First-principles data

Crystal, Symmetry, Case, experiment, Functional, Remark, Result
As1 Ce1 O1, "P4/nmm, #129", -, -, MACE-MPA-0 (machine-learned potential), without LO-TO splitting, highest phonon wavenumber at q = 0 (without LO–TO splitting) 346 1/cm
cubic perovskite SrNbO3, -, +1.2% biaxial strain in the (001) plane, -, WC, doubtful: it includes the strain energy of another functional's geometry, strain energy per atom 11.65 meV atom⁻¹
Ni1 Si2 Ta1, "I4/mmm, #139", at 5 GPa, -, PBEsol, -, average volume per atom 13.0 Å³/atom
Mo1 S8 V2 W1, "P-6m2, #187", -, -, rev-vdW-DF2, -, lattice constant a 3.165 Å; cell parameter along the c axis 24.18 Å; mass per unit volume 5.053 g cm⁻³; mean nearest-neighbour (NN) spacing 2.381 Å; shortest V nearest-neighbour distance 2.351 Å; longest V–X distance (X = first-shell neighbor) 2.353 Å
InAlSe3, P63/mmc, -, -, PBE, -, bulk elastic modulus 59 GPa
O4 Si1 Sn1, "C2221, #20", -, -, optB88-vdW, doubtful: it relaxed to a cell whose proportions differ from the given one's by over 8%, electron band mass 0.47 mₑ
Mg1 O4 Zn3, "P3m1, #156", -2% biaxial strain in the (0001) plane, -, PBEsol, -, strain energy per atom 6.714 meV atom⁻¹; mean in-plane stress σ∥ (positive = tensile) -4.435 GPa
O6 Si1 Sn1 Zn2, "R3, #146", -, -, PBEsol, -, electron band mass 0.24 mₑ
Ba1 Ca1 F4, "R-3m, #166", -, -, PBE+D3, -, calculated Eg 6.57 eV
Ba4 Hf1 O12 Ti2 Zr1, "Amm2, #38", -, -, r²SCAN, doubtful, reciprocal of the direction-averaged inverse hole effective mass 1.357 mₑ
Ag3 Co1 Mn3 O8, "P-1, #2", -, -, r²SCAN, -, "calculated band gap on the k-point mesh, which may exceed the true gap (0 if below 0.1 eV) 0.00 eV"
Au2 Sc1, "I4/mmm, #139", -, -, LDA, -, N(E) within ~0.2 eV of EF 0.353 states/eV per atom; mean magnitude of the group velocity on the Fermi surface 5.807 10⁵ m/s
Cr1 N6 Nb1 Ti4, "P-3m1, #164", -0.5% uniaxial strain along [0001], -, PBEsol, -, magnetic moment per atom 0.17 μB/atom
Sn, Pm-3m, -, "Sn (I41/amd): volume 27.06 Å³/atom (298 K, diffraction)", r²SCAN, -, average volume per atom 28.6 Å³/atom
PtAgCu2, C2/m, -, -, SevenNet-0 (machine-learned potential), without LO-TO splitting, highest phonon wavenumber at q = 0 (without LO–TO splitting) 218 1/cm
As2 Ca1 Cd2, "P-3m1, #164", +3% biaxial strain in the (0001) plane, -, MACE-MPA-0 (machine-learned potential), -, strain energy per atom 14.66 meV atom⁻¹; mean in-plane stress σ∥ (positive = tensile) 3.001 GPa
Ge7 Si3, "R3m, #160", at 2 GPa, -, PBE0, -, calculated Eg 1.59 eV
S1 Se3 V2, "P3m1, #156", on the lattice of Mo2SSe3, -, PBE+D3(BJ), -, mean nearest-neighbour (NN) spacing 2.436 Å; mean distance between the vanadium site and the 6 closest atoms 2.449 Å
In1 Se1, -, "ultrathin sheet, -0.75% biaxial strain in its plane", -, PBE+D3(BJ)+SOC, -, electron band mass 0.18 mₑ
Cd1 Hg1 Te3 Zn1, "P3m1, #156", -3.6% biaxial strain in the (0001) plane, -, PBEsol, -, strain energy per atom 21.21 meV atom⁻¹; mean in-plane stress σ∥ (positive = tensile) -3.003 GPa
Ca3 Sn2 Y3, "Pmmm, #47", -, -, revPBE, -, N(E) within ~0.2 eV of EF 1.001 states/eV per atom
Al1 In3 N7 Sc3, "Cm, #8", +3% biaxial strain in the (001) plane, -, PBEsol, doubtful, reciprocal of the direction-averaged inverse hole effective mass 0.782 mₑ
Ba2 In2 O5, "Ima2, #46", +1.5% uniaxial strain along [001], "Ba2 In2 O5 (Ima2): optical gap 2.94 eV (at an unstated temperature, by diffuse reflectance spectroscopy, on a polycrystal)", PBEsol, -, "calculated direct gap Eg,dir 0.883 eV"
c-ZrO2, -, at 6 GPa, "ZrO2 (monoclinic, P21/c) at ambient pressure: highest zone-centre phonon 757 cm⁻¹ (highest Raman-active mode, Raman spectroscopy)", PBE, without LO-TO splitting, highest phonon wavenumber at q = 0 (without LO–TO splitting) 569 1/cm
2H-LiNbS2, -, -, -, PBEsol, without LO-TO splitting, highest phonon wavenumber at q = 0 (without LO–TO splitting) 463 1/cm
Ge1 O8 Sn3, "P-4m2, #115", -, -, PBE, -, mass per unit volume 5.756 g cm⁻³; mean nearest-neighbour (NN) spacing 2.009 Å; lattice constant a 3.989 Å; cell parameter along the c axis 10.10 Å; mean distance between the tin site and the 4 closest atoms 2.064 Å
Al1 In1 N2, "P4/mmm, #123", -, "Al0.5In0.5N (alloy, wurtzite, P63mc): optical gap 2.56 eV (film, sputtered on sapphire, degenerate n-type 10^20-10^21 cm-3, Burstein-Moss shifted)", GW (G₀W₀@PBE), -, calculated Eg 2.27 eV
Al1 N4 Sc2 Y1, "C2/m, #12", -2% biaxial strain in the (100) plane, -, PBE, -, strain energy per atom 13.10 meV atom⁻¹; mean in-plane stress σ∥ (positive = tensile) -9.088 GPa
Al2 Co1 Cu1, "R3m, #160", -, -, PBE, -, basal-plane ρλ 9.510 10⁻¹⁶ Ω m²; (ρλ)_c 9.226 10⁻¹⁶ Ω m²
CuAu-ordered Ga2AsSb, -, -, "GaAs0.5Sb0.5 (alloy, F-43m): band gap 0.81 eV", HSE06, -, "calculated direct gap Eg,dir 0.246 eV"
Nb2 O5, "Pbam, #55", -, "Nb2 O5 (orthorhombic, Pbam): band gap 3.5 eV", HSE06, -, "calculated direct gap Eg,dir 4.035 eV"
Cu1 Ir1 Ti1 W1, "P4mm, #99", -, -, LDA, doubtful: it includes the strain energy of another functional's geometry, E_f -0.08 eV/atom